Task: estimate the PBEsol+D3(BJ) result for cubic CdSe (space group F-43m, cubic) (+1.2% biaxial strain in the (110) plane).
Answer: cell volume per atom 27 Å³ per atom
Experimentally, unstrained CdSe (P63mc) has a volume of 28.05 Å³/atom (diffraction).

Task: estimate the PET-OMat-S (machine-learned potential) result for ZnLi2Au (space group F-43m, cubic).
Answer: cell volume per atom 15 Å³ per atom

Task: estimate the PBEsol result for AlAuSe2 (space group C2/m, monoclinic).
Answer: cell volume per atom 23 Å³ per atom

Task: estimate the PBEsol result for ScAl2N3 (space group Imm2).
Answer: cell volume per atom 12 Å³ per atom

Task: estimate the TM result for Sr4Br3Cl5 (space group Pm, monoclinic).
Answer: cell volume per atom 31 Å³ per atom

Task: estimate the r²SCAN+SOC result for AlGa2InN2As2 (space group Pm, monoclinic) (at 2 GPa).
Answer: cell volume per atom 17 Å³ per atom

Task: estimate the PET-OMAD-S (machine-learned potential) result for RhIr2Ta3Zr6 (space group Cmmm, orthorhombic) (+0.75% biaxial strain in the (100) plane).
Answer: cell volume per atom 19 Å³ per atom

Q: What does HSE06 give for PtTiCa2O6 (space group I4/m, tetragonal)?
A: The cell volume per atom is 11 Å³ per atom.

Task: estimate the BEEF-vdW result for SnZnAu2Se3S (space group Cm, monoclinic).
Answer: cell volume per atom 27 Å³ per atom

Q: What does GAM give for VHf3C4 (space group Pm-3m, cubic)?
A: The cell volume per atom is 12 Å³ per atom.

Task: estimate the MACE-MPA-0 (machine-learned potential) result for EuRhGa (space group P4/nmm).
Answer: cell volume per atom 22 Å³ per atom

Q: What does r²SCAN give for 15R-ZnS (space group R3m) (+4.5% biaxial strain in the (0001) plane)?
A: The cell volume per atom is 21 Å³ per atom.
As measured, unstrained ZnS (15-layer polytype, R3m) has a volume of 19.85 Å³/atom (diffraction).

Q: What does TM give for Ir3W (space group Pm-3m, cubic)?
A: The cell volume per atom is 14 Å³ per atom.
In experiments on Ir3W (P63/mmc), the volume is 14.35 Å³/atom (diffraction).

Task: estimate the r²SCAN result for L12 Pt3Ti (at 12 GPa).
Answer: cell volume per atom 14 Å³ per atom
In the lab, Pt3Ti (Pm-3m) at ambient pressure shows a volume of 14.80 Å³/atom (diffraction).

Q: What does LDA give for Na2RbCs3As2 (space group P3m1, trigonal)?
A: The cell volume per atom is 35 Å³ per atom.

Q: What does MN15 give for ZnBa2SeO6 (space group Fm-3m, cubic)?
A: The cell volume per atom is 12 Å³ per atom.